Simulation summary

rhombohedral Au6CuSn12 (R-3) by PBEsol → volume 25.1 Å³ per atom
ZrMnIrGe (F-43m) by SevenNet-l3i5 (machine-learned potential) → volume 15.0 Å³ per atom
Si4SeS3 (P1) by r2SCAN+rVV10 → volume 22.7 Å³ per atom
tetragonal Mg3WRh4 (I4/mmm) by MACE-MPA-0 (machine-learned potential) → volume 14.9 Å³ per atom
triclinic Pt4SnGe3Se4 (P1) by PET-OMat-S (machine-learned potential) → volume 19.6 Å³ per atom
BiSb2GaTe6 (Cm) by rVV10 → volume 34.2 Å³ per atom
Sr2CuNiGeSi (Pmm2) by PBEsol (remark: doubtful: it relaxed to a cell whose proportions differ from the given one's by over 8%) → volume 22.2 Å³ per atom
monoclinic NiPtO4 (P2/m) by vdW-DF-C09 → volume 10.4 Å³ per atom
tetragonal RaAgPoF (P4/nmm) by PBEsol → volume 26.3 Å³ per atom
tetragonal TiTaCo2 (P4/mmm) by r2SCAN → volume 13.2 Å³ per atom
Sn3Te2S2 (P-1) by PBEsol → volume 28.4 Å³ per atom
tetragonal Hf2Pt2GaBi (I-42d) by HSE06 → volume 21.0 Å³ per atom
Ba4Sr8Mg3In (I4mm) by r2SCAN → volume 48.7 Å³ per atom
Ba4SrCaO6 (C2/m) by MACE-MPA-0 (machine-learned potential) → volume 19.8 Å³ per atom
tetragonal LaInOSe2 (P4/nmm) by PBEsol → volume 22.4 Å³ per atom
monoclinic BaMgN4 (C2) by PBEsol → volume 15.0 Å³ per atom
hexagonal Zr2NiZn3 (P6_3/mmc) by PBEsol → volume 15.3 Å³ per atom
tetragonal Fe4Al3Si (P4/mmm) by PBEsol → volume 11.1 Å³ per atom
monoclinic TaWMoSe6 (Cm) by rVV10 → volume 21.7 Å³ per atom
triclinic Ba7SrGe4As8 (P1) by PET-OMAD-S (machine-learned potential) → volume 30.2 Å³ per atom
monoclinic Mo3Se3STe2 (Cm) by r2SCAN+rVV10 → volume 21.9 Å³ per atom
orthorhombic ScInSe3 (Cmc2_1) by rev-vdW-DF2 → volume 25.6 Å³ per atom
triclinic Be2GeSiAs3P (P1) by r2SCAN → volume 18.8 Å³ per atom
KTaO3 (R-3) by MACE-MPA-0 (machine-learned potential) → volume 15.8 Å³ per atom [lab value: KTaO3 (Pm-3m): volume 12.69 Å³/atom (298 K, diffraction)]
Mg8Si3GeO16 (Pm) by SevenNet-0 (machine-learned potential) → volume 10.9 Å³ per atom
SrCuGe (I41md) by r2SCAN → volume 22.9 Å³ per atom
orthorhombic SrYAu2Al2 (Pmn2_1) by r2SCAN → volume 22.1 Å³ per atom
tetragonal Hg2Zn3S4Se (I-4m2) by PBEsol → volume 22.1 Å³ per atom
monoclinic MnFeIr4Ga8 (C2/m) by r2SCAN → volume 15.0 Å³ per atom
monoclinic HfV5 (P2/m) by SOGGA → volume 14.3 Å³ per atom
trigonal V2Ru (P-3m1) by r2SCAN → volume 13.2 Å³ per atom
orthorhombic CoPS (cobalt phosphosulfide) (Pmn2_1) by r2SCAN+rVV10 → volume 13.3 Å³ per atom